Calculations on MgIr2Se6 in No. 65 with MACE-MPA-0 (machine-learned potential) yield a mean atomic volume of 22.7 A^3/atom.
Calculations on LuF3 (lutetium trifluoride) in No. 176 with PET-OMat-S+D3(BJ) (machine-learned potential) yield a mean atomic volume of 12.3 A^3/atom.
Calculations on ordered ZrVSi0.5Ge0.5 in No. 107 with r2SCAN yield a mean atomic volume of 16.6 A^3/atom.
With MACE-MPA-0 (machine-learned potential), we obtain for Ge2SnSiO8 in Pmmm (-2% uniaxial strain along [001]) a mean atomic volume of 9.9 A^3/atom.
With r2SCAN, we obtain for ordered CdBe2Se1.5Te1.5 in No. 156 (+1.6% biaxial strain in the (0001) plane) a mean atomic volume of 24.2 A^3/atom.
With AM05, we obtain for ordered CdS0.5Se0.25Te0.25 in No. 156 (-3% uniaxial strain along [0001]) a mean atomic volume of 27.9 A^3/atom.
Calculations on V3Ta5 in P4/mmm with PBEsol yield a mean atomic volume of 15.9 A^3/atom.
Experimentally, unstrained Ni3Se4 (C2/m) has a volume of 16.79 Å³/atom (diffraction). With PBEsol, we obtain for spinel trinickel tetraselenide (+1.5% biaxial strain in the (001) plane) a mean atomic volume of 17.2 A^3/atom.